r2SCAN meta-GGA run on ScBeAl (P-62m, no. 189), non-spin-polarized finished: computed energy gap = 0.00 eV
HSE06 hybrid DFT run on KPbIF4 (I4mm, no. 107) finished: computed energy gap = 2.80 eV
HSE06 hybrid DFT run on HfTiN2Cl2 (P2_1/m, no. 11) finished: computed energy gap = 2.20 eV
r2SCAN meta-GGA run on CuIrNb2O8 (Imm2, no. 44) finished: computed energy gap = 0.00 eV
r2SCAN meta-GGA run on LiNb3O6 (C2/m, no. 12) finished: computed energy gap = 0.00 eV
HSE06 hybrid DFT run on CsWOF5 (Imm2, no. 44) finished: computed energy gap = 6.11 eV
r²SCANh run on LuHfSbO6 (P2/c, no. 13) finished: computed energy gap = 4.88 eV
r2SCAN meta-GGA run on Ir2F9 (P1, no. 1) finished: computed energy gap = 0.00 eV
rev-vdW-DF2 run on SnH4 (tin tetrahydride) (I4/mmm, no. 139) finished: computed energy gap = 1.46 eV
HSE06 hybrid DFT run on baddeleyite-type lutetium oxyfluoride finished: computed energy gap = 6.44 eV
HSEsol run on Cs2PdI3Cl3 (R3m, no. 160) finished: computed energy gap = 1.27 eV
r²SCAN+rVV10 run on K2CaMgP2 (Ibam) finished: computed energy gap = 2.09 eV
HSE06 hybrid DFT run on PbS (lead sulphide) (R3, no. 146) finished: computed energy gap = 1.34 eV [experiment: PbS (phase not stated): band gap 0.41 eV (direct, bulk)]
HSE06 hybrid DFT run on claudetite (diarsenic trioxide) (P2_1/c, no. 14) finished: computed energy gap = 5.06 eV [experiment: band gap 4.0 eV (monoclinic)]
GW (G0W0 from r²SCAN) run on KLiMgSe2 (I-4m2, no. 119) finished: computed energy gap = 4.44 eV
r2SCAN meta-GGA run on NbO2I (Pnma, no. 62) finished: computed energy gap = 1.21 eV
HSE06 hybrid DFT run on LaWN3 (lanthanum tungsten nitride) (Pnma, no. 62) finished: computed energy gap = 0.00 eV [experiment: LaWN3 (R3c): band gap 1.2 eV (powder)]
r2SCAN meta-GGA run on Cs2KAl3F12 (R-3m, no. 166) finished: computed energy gap = 8.11 eV
HSE06 hybrid DFT run on KScTe2 (R-3m, no. 166) finished: computed energy gap = 1.56 eV
r²SCAN+rVV10 run on Cs3F (Pm-3m) finished: computed energy gap = 0.00 eV
HSE06 hybrid DFT run on Tl5Se2Br (I4/mcm, no. 140) finished: computed energy gap = 0.52 eV
r²SCAN+rVV10 run on Cd2Mn3S5 (R3m, no. 160) finished: computed energy gap = 1.97 eV
DFT (PBE) run on L12 FePd3 (Pm-3m, no. 221) finished: computed energy gap = 0.00 eV [experiment: band gap 0 eV (a metal, no gap)]
HSE06 hybrid DFT run on RbSbBrF3 (P-1, no. 2) finished: computed energy gap = 4.77 eV